Calculated properties

[DFT-LDA] Cu2CdGeSe3Te (Cm) (remark: doubtful: it includes the strain energy of another functional's geometry): ΔE_f = -0.24 eV/atom
[DFT-LDA] AgAlS2 (P42/m) (remark: doubtful: it includes the strain energy of another functional's geometry): ΔE_f = -0.65 eV/atom
[HSE] Zn2HgSe2Te (#8) (remark: doubtful: it includes the strain energy of another functional's geometry): ΔE_f = -0.60 eV/atom
[AM05] iron(II) telluride (#194): ΔE_f = -0.01 eV/atom
[r²SCAN] CuAgZnBr4 (#1), P1 order with 50% unlike pairs: ΔE_f = -0.75 eV/atom
[r²SCAN+rVV10] P2Se (#164): ΔE_f = 0.10 eV/atom
[r²SCAN] Sc2PbSb (#63): ΔE_f = -0.82 eV/atom
[GGA-PBEsol] AgFeRh4Al2 (#123): ΔE_f = -0.46 eV/atom
[r²SCAN] CdPb4SSe4 (I4/m): ΔE_f = -0.66 eV/atom
[AM05] AuCd2InSe4 (#121): ΔE_f = -0.35 eV/atom
[optB88-vdW] MgScPt4Ge2 (#38) (remark: doubtful: it includes the strain energy of another functional's geometry): ΔE_f = -0.77 eV/atom
[PBEsol+SOC] wurtzite zinc polonide: ΔE_f = -0.05 eV/atom
[rev-vdW-DF2] Hf3SSe3Te2 (#8): ΔE_f = -1.23 eV/atom
[optB88-vdW] Pd2AuSn (#123): ΔE_f = -0.34 eV/atom
[HSE] Cs2RbVOF5 (I4mm) (remark: doubtful: it includes the strain energy of another functional's geometry): ΔE_f = -2.99 eV/atom
[DFT-LDA] Co5Si3 (#65) (remark: doubtful: it includes the strain energy of another functional's geometry): ΔE_f = -0.59 eV/atom
[DFT-LDA] Cu2CdSiSe4 (#40) (remark: doubtful: it includes the strain energy of another functional's geometry): ΔE_f = -0.24 eV/atom
[vdW-DF2] Ti2V2SSe7 (P3m1) (remark: doubtful: it includes the strain energy of another functional's geometry): ΔE_f = -0.81 eV/atom
[PBEsol+D3] RbAlSe2O8 (#164) (remark: doubtful: it includes the strain energy of another functional's geometry): ΔE_f = -1.09 eV/atom
[r²SCAN] GaInAs2 (#26): ΔE_f = -0.40 eV/atom
[rMS-RPBEl] copper(II) sulfate (#82) (remark: doubtful: it relaxed to a cell whose proportions differ from the given one's by over 8%): ΔE_f = -0.95 eV/atom [observed: CuSO4 (Pnma): formation enthalpy -771.4 kJ/mol (298 K)]
[PET-OMAD-S (machine-learned potential)] Ga2AlAs2P (#156): ΔE_f = -0.38 eV/atom
[HSE] Sr2ScNbO6 (Fm-3m): ΔE_f = -3.28 eV/atom
[rVV10] TiZrSe2Te2 (#12): ΔE_f = -0.96 eV/atom
[GGA-PBEsol] MoWIr4Al2 (#123): ΔE_f = -0.63 eV/atom
[DFT-LDA] GeBiSbS4, isolated sheet (remark: doubtful: it includes the strain energy of another functional's geometry): ΔE_f = -0.30 eV/atom
[PET-OMat-S (machine-learned potential)] AuInGeSe4 (#82): ΔE_f = -0.31 eV/atom
[BEEF-vdW] InZr4SnN4 (#8) (remark: doubtful: it includes the strain energy of another functional's geometry): ΔE_f = -0.88 eV/atom
[r²SCAN] Bi3Sb2Te2 (#12): ΔE_f = -0.04 eV/atom
[PET-OMat-S (machine-learned potential)] MoCo3 (#187): ΔE_f = 0.17 eV/atom [observed: MoCo3 (P63/mmc): formation enthalpy -21.2 kJ/mol (298 K, solid-electrolyte emf data)]
[PET-OMat-S (machine-learned potential)] Nb3VCrN5 (#160): ΔE_f = -0.84 eV/atom
[PET-OMat-S (machine-learned potential)] Ti6CrWFe4 (I4/mmm): ΔE_f = -0.25 eV/atom